Computed values

Co2FeAl (space group Fm-3m), -2.4% uniaxial strain along [001]; MVS; magnetic moment: 1.34 μB/atom [experimental value: unstrained Co2FeAl (L2_1, Fm-3m): saturation moment per atom 1.32 μB (4 K)]
Eu2Mg4AgAu (space group Amm2); hybrid DFT (HSE06); magnetic moment: 1.80 μB/atom
Mn2TbB2 (space group I4/mmm); hybrid DFT (HSE06) (remark: not the ground state); magnetic moment: 2.77 μB/atom
GaFeSi (space group F-43m), using the FeGaGe cell parameters; rSCAN (remark: doubtful: the cells may be in different spin or electronic states, so their differences needn't come from the stated change); magnetic moment: 0.63 μB/atom
Mn3Si (space group Pm-3m); DFT (r2SCAN); magnetic moment: 1.81 μB/atom
MoCs2OBr5 (space group I4mm), (001) biaxial strain, ε∥ = +3%, ε⊥ = 0; hybrid DFT (HSE06); magnetic moment: 0.11 μB/atom
Al3PdTi2 (space group R-3m); HSE12s; magnetic moment: 0.45 μB/atom
L10 FeNi (space group P4/mmm); hybrid DFT (HSE06) (remark: doubtful: it relaxed to a cell whose proportions differ from the given one's by over 8%); magnetic moment: 2.06 μB/atom [experimental value: Fe0.5Ni0.5 (alloy, Fm-3m): saturation moment per atom 1.65 μB (magnetisation)]
ordered Co4Sn0.5Ge0.5 (space group C2/m); PBEsol+SOC; magnetic moment: 1.04 μB/atom
FeBaO3 (space group Pm-3m), biaxially strained by -2.25% in the (001) plane; DFT (PBEsol); magnetic moment: 0.69 μB/atom [experimental value: unstrained FeBaO3 (cubic perovskite, Pm-3m): saturation moment per atom 0.7 μB (powder, in a saturating field, magnetisation)]
CuAu2Ti (space group P4mm); DFT (r2SCAN); magnetic moment: 0.26 μB/atom
RuLi2Br6 (space group R-3); DFT (PBEsol); magnetic moment: 0.22 μB/atom
Ce2O2Se (space group P-3m1); AM05+U; magnetic moment: 0.40 μB/atom
Cu2IrMn (space group I4/mmm); vdW-DF-cx; magnetic moment: 0.96 μB/atom
Pb3FeSeTe3 (space group R3m); r2SCAN+rVV10 (remark: not the ground state); magnetic moment: 0.50 μB/atom
Pt2Ti2Mg (space group Immm), using the MgSc2Pt2 cell parameters; revTPSS; magnetic moment: 0.20 μB/atom
ZnNiCoFeN (space group Pmmm); optB86b-vdW; magnetic moment: 0.62 μB/atom
Mn2MgSe2Te (space group Imm2); PBEsol+SOC (remark: not the ground state); magnetic moment: 1.67 μB/atom
B19 AuTi, (001) biaxial strain, ε∥ = +1.5%, ε⊥ = 0; rVV10; magnetic moment: 0.46 μB/atom
NiO (space group R-3m), -3% strain along the [1-100] axis, no transverse cell relaxation; DFT (PBEsol); magnetic moment: 0.00 μB/atom
GdSH (space group P6_3/mmc); LDA+U+SOC; magnetic moment: 2.32 μB/atom
AlPt2Fe2 (space group C2/m); TASK; magnetic moment: 1.29 μB/atom
MnSrGe (space group P4/nmm), +2% strain along the [001] axis, no transverse cell relaxation; AM05; magnetic moment: 0.74 μB/atom
FeHfBa2O6 (space group Fm-3m); DFT (r2SCAN); magnetic moment: 0.40 μB/atom
SnNi5 (space group Cmmm); DFT-LDA; magnetic moment: 0.00 μB/atom
Co3Ir3CrV (space group P-6m2); DFT (r2SCAN) (remark: doubtful: two programs disagree under PBEsol); magnetic moment: 0.29 μB/atom
Sr2FeNbO6 (space group Fm-3m); revTPSS (remark: not the ground state); magnetic moment: 0.50 μB/atom
SnMnLi2Se4 (space group I-4), biaxially strained by +1.5% in the (001) plane; SCAN; magnetic moment: 0.00 μB/atom
CrBiO4 (space group C2/c); DFT (PBEsol) (remark: doubtful: it relaxed to a cell whose proportions differ from the given one's by over 8%); magnetic moment: 0.17 μB/atom
Heusler Ru2VSi, P = 7.5 GPa; hybrid DFT (HSE06) (remark: not the ground state); magnetic moment: 0.25 μB/atom
V2ZnTe4 (space group C2/m); DFT (PBEsol); magnetic moment: 0.57 μB/atom
CrCaOSe (space group Pmn2_1), using the CaCrOS cell parameters; HISS; magnetic moment: 0.00 μB/atom